Computed values

Fe2Ni intermetallic (P-3m1, #164), (10-10) facet, film thickness 13.5 Å | PET-OMat-S (machine-learned potential) | surface formation energy: 2.24 J/m^2
(10-10) WZ InP surface, film thickness 10.9 Å | HSE06@PBE | calculated band gap Eg: 1.54 eV [expt.: InP (P63mc): band gap = 1.42 eV (nanostructure, 300 K, photoluminescence)]
SnSiO4 (C2221), neutral Si vacancy, 24-atom cell | HSE06@PBE | calculated largest Eg near the Fermi energy: 2.385 eV | calculated ε(lowest unoccupied) − ε(highest occupied): 2.385 eV | total spin moment per cell: 4 μB | largest atomic spin magnetic moment: 0.687 μB
silver fluoride (AgF2) (P21/c, #14), atomically thin sheet, 2 ML | LDA | electronic DOS in a window of about ±0.2 eV centered on the Fermi energy: 0.633 states/eV per atom
scandium aluminum oxide (ScAlO3) (R3c, #161) | LDA | heat of formation: -3.69 eV/atom
WMoS3Se (P3m1), neutral Se vacancy, 24-atom cell | PBE+D3(BJ) | calculated largest Eg near the Fermi energy: 0.470 eV | calculated ε(lowest unoccupied) − ε(highest occupied): 0.470 eV
Nb3Al8 (C2/m), (110) surface, 10.6 Å film | PBE | electronic DOS in a window of about ±0.2 eV centered on the Fermi energy: 0.567 states/eV per atom
(100) ordered TiSi0.5Ge1.5 surface (C2, #5), film thickness 8.6 Å | LDA | electronic DOS in a window of about ±0.2 eV centered on the Fermi energy: 0.531 states/eV per atom
RuFe2Ni intermetallic (P4/mmm, #123), (110) facet, film thickness 8.4 Å | PBEsol (remark: doubtful: the cells may differ in a second way, such as a distortion that only some of them made, so their differences needn't come from the stated change) | net spin moment: 1.21 μB per atom
Pd5Pt7Zn2Al2 intermetallic (I-42m, #121) | r2SCAN (remark: doubtful: it includes the strain energy of another functional's geometry) | heat of formation: -0.51 eV/atom
zinc tin oxide (ZnSnO3) (C2/m, #12), N substitutional on O (NO) (next to 2 Sn and 1 Zn), N doping level: 8.33% | PBEsol | total spin moment per cell: 1 μB | largest atomic spin magnetic moment: 0.529 μB
CO2, (0001)-oriented film, ~8 Å thick | HSE06@PBE | IP: 10.64 eV
MoFe2B4 (Immm) | optB86b-vdW | electronic DOS in a window of about ±0.2 eV centered on the Fermi energy: 0.542 states/eV per atom | spin polarization near EF: -61.00 % | largest atomic spin magnetic moment: 0.708 μB
CuCoAl2 intermetallic (P4/mmm, #123) | LDA | a-axis length: 2.816 Å | c-axis length: 5.909 Å
SiC (Cm, #8) | PBE | electronic DOS in a window of about ±0.2 eV centered on the Fermi energy: 0.169 states/eV per atom
(110) δ′-Ti2N surface, film thickness 5.8 Å | PBE | electronic DOS in a window of about ±0.2 eV centered on the Fermi energy: 0.959 states/eV per atom
hexagonal MoSi2, Nb substitutional on Mo (NbMo), 1-in-9 replacement | r2SCAN | a-axis length: 4.614 Å | c-axis length: 6.560 Å | mean distance between the dopant and its 10 nearest neighbours: 2.637 Å | ΔV_atom/V_atom: 0.966 %
NaCl-type GaN | PBEsol (remark: doubtful) | static dielectric constant: 53.3 [expt.: GaN (wurtzite, P63mc): static permittivity = 8.9 (298 K)]
TiS (P-6m2), (11-20) surface, 8.2 Å film | LDA | workfunction: 3.77 eV
ordered MnS0.5Se0.5 (R-3m, #166), Sb substitutional on Se (SbSe), 1-in-7 replacement | PBE (remark: doubtful) | total spin moment per cell: 0.038 μB | largest atomic spin magnetic moment: 4.369 μB
SnGeSi2O8 (Pm, #6) | PBEsol | calculated band gap Eg: 2.28 eV
GeSi2N4 (P21/m, #11) | PBEsol | shortest interatomic contact: 1.736 Å
ordered Ge0.5Si2.5N4 (Pm, #6), neutral N monovacancy (VN) (site 8 of 8), 28-atom host supercell | r2SCAN (remark: doubtful: the k-mesh, or the interpolation on it, may be too coarse) | total spin moment per cell: 0.499 μB
(11-20) HgCd2SeTe2 surface (P3m1, #156), film thickness 9.0 Å | PBEsol | surface formation energy: 0.22 J/m^2